Compound	Symmetry	System	Method	Cell volume per atom [Å³/atom]	measured
Cd$_4$CCl$_4$	I4/mmm	-	DFT-r2SCAN	19.4	-
Ga2AlBN4	Cm	at 6 GPa	rVV10	11.2	-
dipotassium trisulfide	Cmc2$_1$	(001) in-plane biaxial strain of +3%	r2SCAN+D3(BJ)-ATM	27.5	unstrained K2S3 (Cmc21): volume 27.08 Å³/atom (diffraction)
Ge$_2$Sb$_2$SeTe$_4$	Cm	-	DFT-PBEsol	28.9	-
hafnium zirconate	P2$_1$/m	-	DFT-PBEsol	10.9	-
RuCo2Ni2Si10	R-3m	-	DFT-PBEsol	13.1	-
TaWS$_2$Se$_2$	P3m1	-	PBE+D3(BJ)	19.3	-
HfTiC2	R-3m	-	PET-OMAD-S (machine-learned potential)	11.1	-